Simulation summary

Formula  Space group  Case  expt.  Theory  Remark  Result
Al4P3As  Cm  -3.6% strain along the [010] axis, no transverse cell relaxation  -  GFN1-xTB (tight binding)  -  elastic strain energy 11.71 meV/atom; uniaxial stress σ (positive in tension) -5.059 GPa
Re2Te3S  -  2D slab  -  PBE+SOC  -  DOS within ~0.2 eV of E_F 0.242 states/eV per atom
half-Heusler LaPtBi  F-43m  -  -  r2SCAN  -  computed E_gap 0.00 eV
CaF2-type cobalt disilicide  -  -  volume = 12.87 Å³/atom (diffraction)  PET-MAD-S 1.6 (machine-learned potential)  -  V/N 12.5 Å3/atom
LiNbS3  R-3c  -  -  PBEsol  -  V/N 19.1 Å3/atom
In2GaAlO6  R3  -  -  PBEsol  -  direction-averaged hole mass m_h (harmonic mean) 1.674 m0
TaNbCN  P3m1  ε_biax = -2.4% in the (11-20) plane  -  PBEsol  -  unit-cell parameter a 3.220 Å; lattice constant c 5.711 Å; calculated density 9.414 g cm⁻³; mean NN distance 2.009 Å; minimum first-shell distance around Nb 2.019 Å; distance from Nb to its farthest first-shell neighbor 2.108 Å
Mg2Cd2HgTe5  P3m1  -  -  HSE06@PBE  -  computed lowest direct band-gap energy E_dir 0.957 eV
RbCu4Te3  P4/mmm  ε_biax = +4.5% in the (001) plane  -  r2SCAN  -  DOS within ~0.2 eV of E_F 0.366 states/eV per atom; elastic strain energy 7.833 meV/atom; mean in-plane stress (negative in compression) 0.807 GPa
TiMoN2  P3m1  -  -  PET-OMat-S (machine-learned potential)  -  shear sound speed (polycrystalline) 4.989 km/s; Θ_D (elastic) 767.2 K
AgAuSn6Bi2  P2  -  -  LDA  -  DOS within ~0.2 eV of E_F 0.407 states/eV per atom
BaPbHf2O6  P4/mmm  ε_biax = -0.8% in the (001) plane  -  PBE  -  V/N 14.5 Å3/atom
germanium disulfide (GeS2)  P42/nmc  -  -  GW (G0W0@PBE)  -  computed lowest direct band-gap energy E_dir 2.395 eV
Zn5S4Te  R3m  -  -  Stillinger-Weber (force field)  -  second-order elastic constant C44 25.21 GPa
rock-salt yttrium nitride  -  -  volume = 14.65 Å³/atom (diffraction)  r2SCAN  -  V/N 14.7 Å3/atom
tetragonal perovskite lead titanate  -  -  highest zone-centre phonon = 626.8 cm⁻¹ (tetragonal perovskite, ceramic, 300 K, unpolarised Raman)  PBEsol  without LO-TO splitting  maximum zone-center phonon frequency (no LO-TO splitting) 654 cm⁻¹
Ca3Mg3N4  P2/m  -  -  PBE  -  electron effective mass m* 0.13 m0
Zr2CSn MAX phase  P63/mmc  -  Young's modulus = 178 GPa (211 MAX phase)  SevenNet-0 (machine-learned potential)  -  VRH shear modulus G 43.57 GPa; E_Hill 117.0 GPa; second-order elastic constant C11 170.7 GPa; second-order elastic constant C12 86.12 GPa; second-order elastic constant C13 103.4 GPa; second-order elastic constant C33 200.0 GPa
platinum (Pt)  -  -  plasma energy = 5.15 eV (fcc, optical)  PBE  -  DOS within ~0.2 eV of E_F 1.907 states/eV per atom; average electron speed at the Fermi level 4.037 10⁵ m/s; Drude plasma energy ħω_p averaged over directions 8.469 eV; ρ × λ (directional average) 3.582 10⁻¹⁶ Ω m²
NbIr3  Pm-3m  at 7.5 GPa  -  PBEsol  -  DOS within ~0.2 eV of E_F 0.371 states/eV per atom; average electron speed at the Fermi level 6.424 10⁵ m/s; VRH shear modulus G 236.8 GPa; E_Hill 588.7 GPa; second-order elastic constant C11 615.6 GPa; second-order elastic constant C12 264.9 GPa
Cd5S3Se2  R3m  -  -  PBEsol  -  electron effective mass m* 0.08 m0
Mg2SSe  P4/mmm  [110] axis strained uniaxially by -1.5%  -  HSE06@PBE  -  computed E_gap 3.10 eV
Si5GeN8  Cc  +6.75% shear strain between [001] and [010]  -  r2SCAN  -  computed E_gap 4.59 eV
HfNbN2  P4/mmm  -  -  r2SCAN  -  DOS within ~0.2 eV of E_F 0.430 states/eV per atom; average electron speed at the Fermi level 8.507 10⁵ m/s
InAl2As2P  P3m1  -  -  r2SCAN  -  computed lowest direct band-gap energy E_dir 1.961 eV
Ba2AgSb  Fm-3m  +0.5% biaxial strain in the (110) plane  -  PBE+D3(BJ)  -  lowest Γ-point phonon frequency excluding acoustic modes (imaginary reported as negative) 59.09 cm⁻¹
Co3CdN  Pm-3m  -  volume = 11.34 Å³/atom (diffraction)  PBEsol  -  V/N 10.9 Å3/atom
CoCuHg4  P6222  -  -  PBE  -  unit-cell parameter a 5.440 Å; lattice constant c 13.80 Å
InOOH-type HScO2  -  -  -  PBEsol  -  static dielectric constant 16.0
GaBP2  R3m  using the AlBP2 cell parameters  -  PBEsol+D3(BJ)  -  computed E_gap 0.00 eV
TiMo2NbS8  P3m1  -  -  r2SCAN+rVV10  -  DOS within ~0.4 eV of E_F 0.279 states/eV per atom
Ni2Sn  P63/mmc  at 10 GPa  -  r2SCAN  -  computed E_gap 0.00 eV